Y2SrSi2 (P4mm), -1% uniaxial strain along [001] by DFT-PBEsol → computed band gap 0.00 eV
Zn5CdS3Se3 (P3m1), +1.5% shear strain between [1-100] and [11-20] by HSE06@PBE → computed band gap 2.06 eV
MoW2Si6 (C222) by r2SCAN+rVV10 (remark: doubtful: so small a gap may close between the k-points) → computed band gap 0.02 eV
AlScN2 (P4/mmm) by GW (G₀W₀@PBE) → computed band gap 1.71 eV
AgRbI2 (P-3m1), at 1 GPa by DFT-PBE → computed band gap 2.20 eV
AlScO3 (R32), +0.75% biaxial strain in the (10-10) plane by DFT-PBE → computed band gap 4.38 eV
Ni8CoFe2Mn (P4mm) by WC → computed band gap 0.00 eV
mu-Co6Ta7, +0.75% shear strain between [0001] and [11-20] by DFT-PBEsol → computed band gap 0.00 eV
TaPb2FeO6 (Fm-3m) by DFT-PBEsol (remark: doubtful: the run may have ended in a false, metastable or unconverged electronic or spin state) → computed band gap 0.00 eV
GaAlInScN4 (Imma), -1.6% biaxial strain in the (010) plane by DFT (LDA) → computed band gap 1.87 eV
PdSe2O5 (C2/c), +6.75% shear strain between [001] and [010] by HSE06@PBE → computed band gap 2.45 eV
HfS2 (Pa-3) by vdW-DF-C09 → computed band gap 0.28 eV [lab value: HfS2 (phase not stated): band gap 2.0 eV (bulk)]
YNaGe2O6 (P4/mmm), at 4 GPa by HSE06@PBE → computed band gap 3.08 eV
Cu2InGaO4 (P-3m1) by MS2 → computed band gap 0.24 eV
AlGa2InAs4 (P-4m2), -2.4% uniaxial strain along [100] by HSE06@PBE → computed band gap 1.09 eV
Li4AsH (I41/a), -2.25% uniaxial strain along [001], other dimensions held by HSE06@PBE → computed band gap 1.52 eV
4H-Ag (P6_3/mmc), +1.5% shear strain between [0001] and [11-20] by DFT-PBE → computed band gap 0.00 eV [lab value: unstrained Ag (Fm-3m): band gap 0 eV (a metal, no gap)]
SnSi4C3Ge2 (R3m), at 8 GPa by LAK → computed band gap 0.00 eV
CaH2GeO4 (I-42d) by DFT-r2SCAN → computed band gap 4.98 eV
Nb2Te (P-3m1) by DFT (LDA) → computed band gap 0.00 eV
L21 ZnNi2Ge by PBE+SOC → computed band gap 0.00 eV
GaLuO3 (P6_3/mmc), -3.6% uniaxial strain along [1-100] by rSCAN → computed band gap 3.31 eV
B1 TaC, -1.5% uniaxial strain along [001] by DFT-PBE → computed band gap 0.00 eV
FeCaOS (Cmc2_1) by vdW-DF-cx → computed band gap 0.00 eV [lab value: FeCaOS (polar hexagonal layered, CaZnOS type, P63mc): band gap 1.43 eV (powder, diffuse reflectance UV-visible spectroscopy)]